Q: What does GGA-PBE give for RbO4Cl in F-43m (+2.4% biaxial strain in the (001) plane)?
A: The calculated direct gap Eg,dir is 5.122 eV.

Q: What does LDA give for ZrWO5 in No. 107?
A: The calculated direct gap Eg,dir is 1.298 eV.

Task: estimate the HSE result for vacancy-ordered double perovskite cesium hexachlorotellurate (uniaxial strain ∥ [110]: -2.4%).
Answer: calculated direct gap Eg,dir 3.700 eV

Q: What does GW (G₀W₀@PBE) give for Sc2GaN3 in No. 164 (ε_biax = +1% in the (0001) plane)?
A: The calculated direct gap Eg,dir is 3.064 eV.

Q: What does r²SCAN give for CdZn3S4 in Pm (-1.6% biaxial strain in the (100) plane)?
A: The calculated direct gap Eg,dir is 2.328 eV.
Measurements on Cd0.25Zn0.75S (alloy, P63mc) find a band gap of 3.2 eV (film, optical absorption).

Q: What does HSE06@PBE give for K2S3 (potassium trisulfide) in No. 36 (ε_biax = +3% in the (001) plane)?
A: The calculated direct gap Eg,dir is 2.400 eV.

Task: estimate the HSE06@PBE result for ordered Ba0.5Sr0.5ZrO3 in No. 38.
Answer: calculated direct gap Eg,dir 5.457 eV

Task: estimate the WC result for hexagonal La2O3 in P-3m1.
Answer: calculated direct gap Eg,dir 3.896 eV
Experiment gives La2O3 (C-form, Ia-3) an optical gap of 5.6 eV (film, onset of strong absorption, UV absorption edge).

Task: estimate the r2SCAN+rVV10+SOC result for SnZnS2 in No. 187.
Answer: calculated direct gap Eg,dir 0.998 eV

Task: estimate the HSEsol result for Na3ScF6 (sodium hexafluoroscandate) in No. 225.
Answer: calculated direct gap Eg,dir 7.804 eV

Task: estimate the HSE06@PBE result for SnPtS4 in No. 10.
Answer: calculated direct gap Eg,dir 1.693 eV

Task: estimate the HSE06@PBE result for Hf4Zr2SiGeO16 in P-4m2.
Answer: calculated direct gap Eg,dir 5.693 eV

Q: What does GW (G₀W₀@PBE) give for ordered In0.25Al0.75N in No. 156 (pressurized to 15 GPa)?
A: The calculated direct gap Eg,dir is 2.816 eV.

Task: estimate the GGA-PBEsol result for ordered Al0.625In0.125Ga0.25Sb0.25As0.75 in No. 6 (uniaxial strain ∥ [010]: +2%).
Answer: calculated direct gap Eg,dir 0.641 eV

Task: estimate the MS2 result for ordered In0.25Al0.5Ga0.25P0.25As0.75 in No. 6 ((001) biaxial strain, ε∥ = +1.5%, ε⊥ = 0).
Answer: calculated direct gap Eg,dir 1.403 eV

Q: What does r2SCAN+rVV10 give for BiVC2 in No. 186 (ε_biax = -2.4% in the (0001) plane)?
A: The calculated direct gap Eg,dir is 0.728 eV.

Task: estimate the HSE06@PBE result for ordered Sn0.2Si0.8C in No. 156 ([1-100]–[11-20] shear strain: +3.38%).
Answer: calculated direct gap Eg,dir 3.254 eV

Task: estimate the HSE result for wurtzite magnesium telluride ((10-10) biaxial strain, ε∥ = +4.5%, ε⊥ = 0).
Answer: calculated direct gap Eg,dir 2.744 eV
Experimentally, unstrained MgTe (β, wurtzite, P63mc) has a band gap of 3.49 eV (direct).

Task: estimate the B3LYP result for ordered Zr0.5Ti0.5NI in No. 25.
Answer: calculated direct gap Eg,dir 1.687 eV

Q: What does HSE06@PBE give for YInB2N4 in P2/m?
A: The calculated direct gap Eg,dir is 3.397 eV.

Task: estimate the r²SCAN result for ordered Hf0.5Zr0.5O2 in No. 115 (under uniaxial strain of -1.5% in the [001] direction, other dimensions fixed).
Answer: calculated direct gap Eg,dir 4.692 eV

Q: What does GW (G₀W₀@PBEsol) give for ordered In0.75Al0.25N in No. 6?
A: The calculated direct gap Eg,dir is 0.942 eV.

Q: What does GGA-PBE give for a two-dimensional (2D) nanosheet of PtS2 (platinum(IV) sulfide) (cell parameters taken from PtSe2)?
A: The calculated direct gap Eg,dir is 1.452 eV.

Task: estimate the HSE result for 2H-aluminium phosphide (cell parameters taken from GaP).
Answer: calculated direct gap Eg,dir 3.206 eV
As measured, unstrained AlP (F-43m) has a smallest direct gap of 3.6 eV (298 K, at zone centre).

Q: What does HSE06@PBE give for K2NaCl3 in No. 164?
A: The calculated direct gap Eg,dir is 6.444 eV.

Q: What does revPBE+D3 give for a sheet of CaCdCl4 (+3% uniaxial strain in its plane, at right angles to a shortest lattice vector, other dimensions held)?
A: The calculated direct gap Eg,dir is 4.150 eV.

Task: estimate the rev-vdW-DF2 result for ordered RuGe0.75Si0.25 in No. 146 (ε_biax = -2.25% in the (0001) plane) (remark: doubtful: the gap is so narrow that the bands may be crossed or inverted).
Answer: calculated direct gap Eg,dir 0.226 eV

Task: estimate the LDA result for ordered Si0.5Ge0.5 in No. 156 (ε_biax = +2.4% in the (0001) plane).
Answer: calculated direct gap Eg,dir 0.289 eV

Q: What does GFN1-xTB (tight binding) give for ordered W0.25Mo0.75S2 in No. 44 (uniaxial strain ∥ [001]: -1%) (remark: doubtful: it relaxed to a cell whose proportions differ from the given one's by over 8%)?
A: The calculated direct gap Eg,dir is 1.294 eV.

Q: What does GGA-PBE give for ordered Mg0.75Zn0.25O in No. 123?
A: The calculated direct gap Eg,dir is 3.291 eV.

Q: What does HSE06@PBE give for a sheet of HSnPO3 (+0.75% uniaxial strain in its plane, at right angles to a shortest lattice vector)?
A: The calculated direct gap Eg,dir is 5.339 eV.

Q: What does WC give for ordered GaP0.8As0.2 in No. 82?
A: The calculated direct gap Eg,dir is 1.551 eV.
When GaP0.8As0.2 (alloy, F-43m) is measured, the smallest direct gap is 2.44 eV (polycrystal, 1e+17 carriers per cm³, 300 K, electroreflectance).